At the LDA level, the (11-20) ordered In0.5Ga0.5P surface (R-3m) (3.7 Å thick) shows a DOS near EF (about ±0.2 eV) of 0.301 states/eV per atom.

As measured, BAs (cubic, F-43m) has a band gap of 2.1 eV (single crystal, (110) face, approximate, interior of cleaved surface, p-type, possible tip-induced band bending, scanning tunnelling spectroscopy). According to GGA-PBEsol, the (110) cubic boron monoarsenide surface (F-43m) (13.5 Å thick) has a computed energy gap of 0.2 eV.

According to EAM (force field), PtAu (P4/mmm) has a ΔE_mix vs. Fm-3m Pt and Fm-3m Au of 47.12 meV/atom.

According to GGA-PBE, a Hf_Nb center in WC-type niobium(III) nitride (P-6m2) (1 out of 18) has an a of 2.968 Å, a cell length c of 2.884 Å, an average bond length at the dopant site (6 nearest neighbors) of 2.264 Å and an atomic volume change ΔΩ/Ω0 of 0.475 %.

At the RPBE level, the (10-11) Cd2BaP2 surface (P-3m1) (10.3 Å thick) shows a valence band maximum below the vacuum level of 3.5 eV.

At the GGA-PBE level, the (11-20) surface of SrZrO2 (R3m) (3.6 Å film) shows an E_vac − EF of 1.2 eV.

At the PBE+D3(BJ) level, Zn3CdO4 (Pm-3m) (remark: doubtful: it includes the strain energy of another functional's geometry) shows an enthalpy of formation of -1.2 eV per atom.

Experiment gives MgSiN2 (wurtzite-type superstructure, orthorhombic, Pna21) a band gap of 5.6 eV (powder, X-ray absorption and emission spectroscopy). According to GGA-PBEsol, chalcopyrite magnesium silicon nitride has a computed energy gap of 3.4 eV.

According to r²SCAN, the (110) CuAgCo2 surface (P4mm) (7.6 Å thick) has a DOS near EF (about ±0.2 eV) of 0.536 states/eV per atom, a DOS spin polarization near EF of -42.20 % and a highest spin moment of any atom of 2.049 Bohr magnetons.

According to GGA-PBE, a neutral Li_i center in ordered Hf0.25Zr0.5Ti0.25O2 (Pm) (24-atom supercell) has a max. displacement of host atoms of 0.218 Å.

According to vdW-DF, Al2InScO6 (Imm2) has an atomic volume of 10 A^3/atom.

At the MACE-MPA-0+D3(BJ) (machine-learned potential) level, the (111) antifluorite dilithium sulfide surface (13.2 Å thick) shows a surface energy of 0.6 J/m2.